Simulation summary

CrRe2MoO12 (No. 99); SevenNet-0 (machine-learned potential) (remark: without LO-TO splitting); ω_max(Γ): 1051 1/cm
Al2PAs (No. 156), +2% (0001) biaxial strain; GFN1-xTB (tight binding) (remark: without LO-TO splitting); ω_max(Γ): 380 1/cm
RuSi2 (No. 225); PW91 (remark: without LO-TO splitting); ω_max(Γ): 243 1/cm
NaSnP (No. 186); PET-MAD-S 1.6 (machine-learned potential) (remark: without LO-TO splitting); ω_max(Γ): 330 1/cm
In3AsSb2 (No. 119), +0.75% (001) biaxial strain; DFT-PBEsol (remark: without LO-TO splitting); ω_max(Γ): 191 1/cm
In4PN3 (No. 215); DFT-PBE (remark: without LO-TO splitting); ω_max(Γ): 467 1/cm
AlSb (No. 59), -1.6% (100) biaxial strain; DFT-PBEsol (remark: without LO-TO splitting); ω_max(Γ): 240 1/cm; vs measured: unstrained AlSb (F-43m): highest zone-centre phonon 319 cm⁻¹ (infrared reststrahlen reflectivity)
CdTe, +1.5% (001) biaxial strain, out-of-plane dimension fixed; DFT (LDA) (remark: without LO-TO splitting); ω_max(Γ): 144 1/cm; vs measured: unstrained CdTe (F-43m): highest zone-centre phonon 141 cm⁻¹ (Raman scattering)
SrLaInO4 (No. 107); MACE-MPA-0 (machine-learned potential) (remark: without LO-TO splitting); ω_max(Γ): 666 1/cm
HgZnSSe (No. 156); Stillinger-Weber (force field) (remark: without LO-TO splitting); ω_max(Γ): 409 1/cm
CdPbSeTe (No. 156), same cell size and shape as CdHgSeTe; DFT-PBE (remark: without LO-TO splitting); ω_max(Γ): 183 1/cm
VTa5C6 (No. 164); PET-OMAD-S (machine-learned potential) (remark: without LO-TO splitting); ω_max(Γ): 697 1/cm